First-principles data

Ta3Ru4Zn [R-3m], on the lattice of V3Ru4Zn by GGA-PBEsol => bulk modulus B_0 452 GPa
orthorhombic Al1 Au1 Mn1 Ni1 [Pmmm, No. 47] by DFT-LDA (remark: not the ground state) => density of states within about 0.2 eV of the Fermi energy 0.763 states/eV per atom, average Fermi velocity 2.164 10⁵ m/s, spin polarization P close to the Fermi level -76.80 %, Hill-averaged shear modulus G_H 73.81 GPa, aggregate Young's modulus Y (VRH) 195.6 GPa, max. atomic spin moment m_s 2.897 μ_B
hexagonal Al1 Ni3 U2 [P6_3/mmc, No. 194] by GGA-PBEsol => density of states within about 0.4 eV of the Fermi energy 1.794 states/eV per atom, spin polarization P close to the Fermi level 17.94 %, max. atomic spin moment m_s 0.808 μ_B
cubic Mn4 Ti1 W1 [F-43m, No. 216] by r²SCAN => V/N 12 Å^3/atom
cubic cesium fluorosilicate [Fm-3m, No. 225] by GGA-PBEsol => V/N 19 Å^3/atom [experiment: volume = 19.52 Å³/atom (diffraction)]
tetragonal As1 Np1 Te1 [P4/nmm, No. 129], uniaxial ε_[001] = +3%, ε_⊥ = 0 by HSE => magnetization M 1.2 μB/atom
cubic C1 Co3 Rh1 [Pm-3m, No. 221], at the lattice parameters of RhCo3N by GGA-PBEsol => magnetization M 0.9 μB/atom
tetragonal Cr1 In1 Pd6 [P4/mmm, No. 123], uniaxial [100] strain of +1.5% by GAM => computed E_g 0.0 eV
In7GaTe3Se5 [P3m1], +1.5% biaxial strain in the (0001) plane by r²SCAN+D3(BJ) => E(ε) − E(0) 3.253 meV/atom, average in-plane stress (tensile positive) 1.101 GPa
trigonal Ge1 Mo1 Si1 [P3_212, No. 153], (11-20) plane strained biaxially by +1.5% by r²SCAN => strain component in the direction normal to (11-20) -0.758 %
rhombohedral Al6 O1 [R-3m, No. 166] by r²SCAN => lowest zone-center optical phonon frequency (negative if imaginary) 99.60 cm⁻¹
Ni7Ag2 [P-62m] by GGA-PBEsol (remark: without LO-TO splitting) => highest phonon wavenumber at q = 0 (without LO–TO splitting) 292 cm⁻¹
trigonal Cu1 Ga1 O1 Se1 [P3m1, No. 156], at 7.5 GPa by MACE-MPA-0 (machine-learned potential) => V/N 16 Å^3/atom
ThSi2-type YSi2 [I41/amd], +1.2% biaxial strain in the (001) plane by r²SCAN-L => density of states within about 0.2 eV of the Fermi energy 0.442 states/eV per atom, E(ε) − E(0) 1.354 meV/atom, average in-plane stress (tensile positive) 0.869 GPa
Rb2CdGeTe4 [I-42m] by HSE => ΔH_f -0.7 eV per atom
monoclinic C6 V1 Zr5 [C2/m, No. 12], -2.25% biaxial strain in (001), no Poisson relaxation by PET-OMat-S (machine-learned potential) => E(ε) − E(0) 21.80 meV/atom, average in-plane stress (tensile positive) -13.20 GPa
tetragonal Cu4 Pd3 Pt1 [P4/mmm, No. 123], P4/mmm atomic arrangement with 50% mixed pairs by HSE => density of states within about 0.4 eV of the Fermi energy 0.584 states/eV per atom
Co2Pt5Ni3 [C2/m], +0.8% biaxial strain in the (001) plane by EAM (force field) => V/N 13 Å^3/atom
C6H18BGaO [P21/c], at 1 GPa by revPBE0 => computed E_g 7.9 eV
Ti2PbN [R-3m] by GGA-PBEsol => Debye temperature from elastic constants 351.9 K
rhombohedral Rb1 S1 Sc1 Se1 [R3m, No. 160] by MS2 => ΔH_f -1.8 eV per atom
Pb4AsSbBr2 [P2/m] by SCAN => V/N 32 Å^3/atom
GeSc4STe6 [P-3m1] by HSE => computed E_g 0.6 eV
tetragonal Gd2 S2 Te1 [I4/mmm, No. 139] by HSE => computed E_g 1.1 eV